| formula | space group | method | bulk modulus K [GPa] | expt. |
|---|---|---|---|---|
| Cr2MoFe | R-3m | GGA-PBEsol | 251 | - |
| Sc3Zn2Ga | P-3m1 | HSE06 | 81 | - |
| orthorhombic C<sub>5</sub>Ta<sub>2</sub>W<sub>3</sub> | Amm2 | MACE-MPA-0 (machine-learned potential) | 411 | - |
| tetragonal CaMg<sub>2</sub>NP | P4/mmm | PET-OMat-S+D3(BJ) (machine-learned potential) | 87 | - |
| triclinic Al<sub>4</sub>Cl<sub>4</sub>SSe<sub>3</sub> | P1 | MACE-MPA-0+D3(BJ) (machine-learned potential) | 19 | - |
| tetragonal NiTa | P4/mmm | WC | 244 | - |
| trigonal CdMg<sub>3</sub>O<sub>4</sub> | P3m1 | PET-OMAD-S (machine-learned potential) | 112 | - |
| Cu | R-3m | GGA-PBEsol | 166 | Cu (Fm-3m): bulk modulus = 137 GPa |
| trigonal Al<sub>2</sub>BP<sub>2</sub>Sb | P3m1 | GGA-PBEsol | 89 | - |
| Ti2ZnNi3Al2 | P-4m2 | MACE-MPA-0 (machine-learned potential) | 148 | - |
| trigonal SSeSn<sub>2</sub>Te<sub>2</sub> | P3m1 | rVV10 | 27 | - |
| tetragonal Co<sub>2</sub>Si<sub>2</sub>Ta | I4/mmm | HSE06 | 242 | - |
| In5P2Sb3 | R3m | PET-MAD-S 1.6 (machine-learned potential) | 49 | - |
| monoclinic CdMgSSe | Pc | GGA-PBEsol | 48 | - |
| monoclinic AsBrMgSe<sub>2</sub> | C2/m | GGA-PBEsol | 29 | - |
| orthorhombic Ag<sub>2</sub>NbTa<sub>2</sub>W | Cmmm | GGA-PBEsol | 185 | - |
| hexagonal BaH<sub>6</sub>NiZn | P-6m2 | HSE06 | 56 | - |
| trigonal Se<sub>2</sub>Sr<sub>3</sub>Te | P-3m1 | PET-OMat-S+D3(BJ) (machine-learned potential) | 42 | - |
| cubic CaGeZn | F-43m | HSE12 | 53 | - |
| orthorhombic TiWZr | Imma | GGA-PBEsol | 160 | - |
| monoclinic AsSbSn<sub>2</sub>Sr | C2/m | GGA-PBEsol | 43 | - |
| monoclinic AsBaN<sub>4</sub>P | Cc | PET-MAD-S 1.6 (machine-learned potential) | 106 | - |
| hexagonal C<sub>2</sub>NbSi | P6<sub>3</sub>mc | SevenNet-l3i5 (machine-learned potential) | 179 | - |
| orthorhombic As<sub>3</sub>Sc<sub>4</sub>Te | Cmmm | GGA-PBEsol | 88 | - |
| hexagonal AlHfSi | P-62m | PET-OMAD-S (machine-learned potential) | 127 | - |
| AlTlBiAsTe4 | P2/m | LDA | 45 | - |
| trigonal SSn<sub>6</sub>Te<sub>5</sub> | P-3m1 | GGA-PBEsol | 49 | - |
| tetragonal Fe<sub>2</sub>MnTi<sub>3</sub> | P4/mmm | PET-OMat-S (machine-learned potential) | 179 | - |
| tetragonal Ca<sub>2</sub>H<sub>5</sub>Ir | I4mm | GGA-PBEsol | 55 | - |
| LuScSi2O7 | C2 | PET-OMAD-S (machine-learned potential) | 140 | - |
| ZrAgZn4 | F-43m | MACE-MPA-0 (machine-learned potential) | 80 | - |
| MgPd2Ag | Fm-3m | GGA-PBEsol | 131 | - |